crystal & space group & case & method & remark & volume [Å³ per atom] & measured \\
\hline
AlCNSi & P3m1, #156 & - & MS2 & - & 10.5 & - \\
In$_{2}$Pt$_{3}$Ti & P4/mmm, #123 & - & MACE-MPA-0 (machine-learned potential) & doubtful: it relaxed to a cell whose proportions differ from the given one's by over 8% & 17.4 & - \\
Ti2TaCN2 & Imm2 & - & optPBE-vdW & - & 10.3 & - \\
ScKF4 & P4/mmm & - & r2SCAN & - & 13.4 & ScKF4 (C2/m): volume = 16.71 Å³/atom (293 K, diffraction) \\
CdHgTe$_{2}$ & P3m1, #156 & - & B1WC & - & 34.0 & - \\
MoS$_{4}$W & P-6m2, #187 & uniaxially strained by -3% along [11-20] & r2SCAN+D3(BJ) & - & 17.6 & - \\
BeMgTe$_{3}$Zn & Imm2, #44 & - & HSE06 & - & 28.1 & - \\
BaLa$_{2}$Mg$_{3}$ & P4/mmm, #123 & uniaxially strained by -3% along [110] & LDA & - & 30.8 & - \\
IrCo2Al3 & P4/mmm & - & PBEsol & - & 12.0 & - \\
GePt$_{3}$Si$_{2}$Ti$_{2}$Zr & Cm, #8 & - & PBEsol & - & 17.5 & - \\
Ga$_{3}$SbSe$_{4}$Te$_{2}$ & Cm, #8 & - & r2SCAN & - & 30.0 & - \\
KSbTe$_{2}$ & R3m, #160 & - & PET-OMat-S (machine-learned potential) & - & 36.8 & - \\